Simulation summary

## ScNbPt2Sn2 (Pmn21)
r2SCAN results
computed VBM–CBM gap: 0.6 eV

## Y2PbTe4 (C2/m), (001) surface, 13.6 Å film
HSE12+SOC results
computed VBM–CBM gap: 0.9 eV

## La$_{6}$Sn$_{3}$O$_{2}$ (I4/mmm, #139)
WC results
computed VBM–CBM gap: 0.0 eV

## HfSTe (P3m1, #156), sheet, 2 monolayers
rVV10 results
computed VBM–CBM gap: 0.0 eV

## Mo$_{2}$C (Pbcn, #60)
HISS results
computed VBM–CBM gap: 0.0 eV
measured: band gap 0 eV (a metal, no gap)

## (10$\bar{1}$0) Sc$_{3}$PtGa$_{2}$Al$_{3}$ surface (P$\bar{6}$2m, #189), 5.8 Å thick film
HSE12 results
computed VBM–CBM gap: 0.0 eV

## MgGeP$_{2}$ (Fdd2, #43)
N12-SX results
computed VBM–CBM gap: 2.3 eV
measured: MgGeP2 (sphalerite, F-43m): band gap 2.0 eV

## (001) Pt$_{5}$PdCu$_{6}$ surface (P2/m, #10), 19.5 Å thick film
r2SCAN results
computed VBM–CBM gap: 0.0 eV

## (11$\bar{2}$0) CdAlSbSe surface (R3m, #160), 15.2 Å thick film
HSE06 results
computed VBM–CBM gap: 1.7 eV

## PdCoIn$_{4}$ (P4/mmm, #123)
PBEsol+DMFT results
computed VBM–CBM gap: 0.0 eV

## Sc4HfAl2 (R-3m), (0001) surface, 21.8 Å film
PBEsol results
computed VBM–CBM gap: 0.0 eV

## (11$\bar{2}$0) Hf$_{6}$CN$_{2}$ surface (P$\bar{3}$1m, #162), 5.6 Å thick film
HISS results
computed VBM–CBM gap: 0.0 eV

## Ra$_{2}$GeO$_{4}$ (I4/mmm, #139)
HISS results
computed VBM–CBM gap: 4.6 eV

## CrTe$_{2}$I (C2/m, #12), sheet, layer number N = 1
LDA results
computed VBM–CBM gap: 0.7 eV

## (110) ZrRuIrAl surface (F$\bar{4}$3m, #216), 8.8 Å thick film
revTPSS results
computed VBM–CBM gap: 0.0 eV

## GdRhSi (Pnma)
HSE06 results
computed VBM–CBM gap: 0.0 eV

## NiAs-type AlAs (P63/mmc)
HSE06 results
computed VBM–CBM gap: 0.0 eV
measured: AlAs (zincblende, F-43m): band gap 2.15 eV (300 K, indirect, excitonic gap, photoluminescence)

## In$_{2}$Ga$_{4}$Te$_{5}$Se (Cm, #8), sheet, 2 monolayers
mTASK results
computed VBM–CBM gap: 2.1 eV

## (311) TaW surface (Fd$\bar{3}$m, #227), 7.7 Å thick film
HISS results
computed VBM–CBM gap: 0.0 eV

## (100) Cs$_{2}$MgCl$_{4}$ surface (I4/mmm, #139), 10.1 Å thick film
N12-SX results
computed VBM–CBM gap: 5.3 eV

## MgYSc (P4/nmm, #129)
WC results
computed VBM–CBM gap: 0.0 eV

## (100) Ti$_{3}$Zn$_{2}$Ga surface (Cmmm, #65), 4.0 Å thick film
r2SCAN results
computed VBM–CBM gap: 0.0 eV

## (110) ZrPbO$_{4}$ surface (I4$_{1}$md, #109), 12.3 Å thick film
HSE06 results
computed VBM–CBM gap: 2.6 eV

## SrAsH (P2$_{1}$/m, #11)
PBEsol results
computed VBM–CBM gap: 0.3 eV

## (010) InGa$_{3}$N$_{3}$As surface (Cm, #8), 8.7 Å thick film
PBEsol results
computed VBM–CBM gap: 0.2 eV

## Ta$_{5}$Sb$_{4}$ (I4/m, #87)
HSE06 results
computed VBM–CBM gap: 0.0 eV

## CoMnS3 (P21/m)
PBEsol+SOC results
computed VBM–CBM gap: 0.0 eV

## Ba3Ga2GeSi (C2/c)
BEEF-vdW results
computed VBM–CBM gap: 0.0 eV

## Zn5SSe2Te2 (Cm), (010) surface, 8.2 Å film
HSE06 results
computed VBM–CBM gap: 2.8 eV

## Y3ZnAl2 (P-3m1)
HSE06 results
computed VBM–CBM gap: 0.0 eV

## AlCl3 (R-3), ultrathin sheet, layer count 3
rVV10 results
computed VBM–CBM gap: 5.2 eV

## LaCoNiP$_{2}$ (I$\bar{4}$m2, #119)
HSE06 results
computed VBM–CBM gap: 0.0 eV